[r2SCAN] Mn2ScMoO6 in R3: volume = 11.3 Å³ per atom
[r2SCAN] AuCu3-type ThIn₃: volume = 26.4 Å³ per atom [experimental value: volume 30.51 Å³/atom (diffraction)]
[PBE] DyMg₅ in P2₁/m: volume = 24.4 Å³ per atom
[r2SCAN+rVV10] LaCBr in C2/m: volume = 25.2 Å³ per atom
[r2SCAN+rVV10] NaCl-type NpP: volume = 23.5 Å³ per atom
[r2SCAN] ScZrP₂ in R-3m: volume = 18.6 Å³ per atom
[r2SCAN] KSrAs in P-62m: volume = 32.3 Å³ per atom
[r2SCANh] CuSc₃SiS₇ in P6₃: volume = 18.2 Å³ per atom